Task: estimate the rVV10 result for tetragonal AlGa intermetallic (#123) (P = 4 GPa) (remark: doubtful).
Answer: electronic DOS in a window of about ±0.2 eV centered on the Fermi energy 0.377 states/eV per atom

Task: estimate the DFT (r2SCAN) result for tetragonal LaIrP (lanthanum iridium phosphide) (#109) (-2.25% biaxial strain in (110), no Poisson relaxation) (remark: without LO-TO splitting).
Answer: highest phonon wavenumber at q = 0 (without LO–TO splitting) 368 cm⁻¹

Task: estimate the r2SCAN+rVV10 result for rhombohedral Sc2InGaO6 (scandium indium gallium oxide) (#146) (biaxially strained by +1% in the (0001) plane).
Answer: average electron effective mass 0.43 mₑ

Q: What does DFT (r2SCAN) give for AgAl3 (P-6m2)?
A: The electronic DOS in a window of about ±0.2 eV centered on the Fermi energy is 0.309 states/eV per atom and the average electron speed at the Fermi level is 11.04 10⁵ m/s.

Task: estimate the DFT-LDA result for monoclinic Ti3WSi2Ge2 (#6) (remark: doubtful: it includes the strain energy of another functional's geometry).
Answer: formation energy per atom -0.41 eV per atom

Task: estimate the MACE-MPA-0 (machine-learned potential) result for monoclinic HfWO4 (hafnium tungsten oxide) (#7).
Answer: mean atomic volume 11.7 Å³/atom

Q: What does DFT (PBEsol) give for Ni8Ge3Si5 (Cm) (-1.6% uniaxial strain along [010])?
A: The mean atomic volume is 12.3 Å³/atom.

Task: estimate the revPBE result for trigonal Pb2Si4CGe5 (#156) (remark: doubtful: it includes the strain energy of another functional's geometry).
Answer: formation energy per atom 0.43 eV per atom

Q: What does DFT (PBEsol) give for rocksalt SrSe?
A: The mean atomic volume is 29.7 Å³/atom.
Experiment gives SrSe (Fm-3m) a volume of 30.23 Å³/atom (diffraction).

Task: estimate the rVV10 result for trigonal Ti3WSe5Te3 (#156) (P = 0.5 GPa).
Answer: mean atomic volume 24.0 Å³/atom

Task: estimate the DFT (PBE) result for rhombohedral InGaZnO4 (indium gallium zinc oxide) (#160).
Answer: lowest zone-centre optic mode frequency (negative when imaginary) 85.95 cm⁻¹

Q: What does PET-MAD-S 1.6 (machine-learned potential) give for Hf2SeSCl4 (P4/mmm)?
A: The mean atomic volume is 31.3 Å³/atom.

Q: What does PET-OMat-S (machine-learned potential) give for MoMn3Zn4 (P4/mmm) (remark: without LO-TO splitting)?
A: The highest phonon wavenumber at q = 0 (without LO–TO splitting) is 261 cm⁻¹.

Task: estimate the DFT-LDA result for tetragonal ZrTiNbN3 (zirconium titanium niobium nitride) (#107) (biaxially strained by -1% in the (001) plane).
Answer: computed E_g 0.00 eV

Q: What does DFT (PBE) give for tetragonal Co2NiC (cobalt nickel carbide) (#121)?
A: The formation energy per atom is 0.28 eV per atom.

Q: What does DFT (PBEsol) give for Hf4TiC5 (Immm)?
A: The electronic DOS in a window of about ±0.2 eV centered on the Fermi energy is 0.143 states/eV per atom.